Within MN12-SX, orthorhombic Pb4SSe2Te (Cmme) is found to have an onset of strong absorption (10 per μm) of 2.019 eV, a reflectance at 589 nm of 47.42 %, a refractive index at 589 nm of 5.345, a refractive index at 193 nm of 0.691 and an extinction coefficient at 193 nm of 1.688.
cubic RbVBr6 (F-43m) (on the lattice of CsVBr6) was studied in DFT (PBEsol), where its onset of strong absorption (10 per μm) equals 0.788 eV, its reflectance at 589 nm equals 4.810 %, its refractive index at 589 nm equals 1.556, its extinction coefficient at 589 nm equals 0.072, its refractive index at 193 nm equals 1.766 and its extinction coefficient at 193 nm equals 0.145.
Within DFT-LDA, Hf2WTiO8 (C222) (remark: doubtful: it includes the strain energy of another functional's geometry) is found to have an energy of formation of -3.38 eV/atom.
Within TM, γ-Si3N4 (Fd-3m) is found to have a volume of 8.3 Å³/atom. Experimentally, Si3N4 (P63/m) has a volume of 10.39 Å³/atom (150 K, diffraction).
Within HSE06 hybrid DFT, CoCrRhSe4 (Cm) (spins 120° spiral) is found to have a net moment of 0.00 μB/atom.
Within DFT-LDA, ZrTiMoCo (P4mm) is found to have a net moment of 0.00 μB/atom.
rhombohedral Ag3Pd3Sn2 (R3m) (+2.25% shear strain between [0001] and [1-100]) was studied in r2SCAN meta-GGA, where its calculated band gap equals 0.00 eV.
LaCoGe6 (P4/mmm) was studied in DFT (PBEsol) (remark: without LO-TO splitting), where its top optical phonon equals 219 cm-1.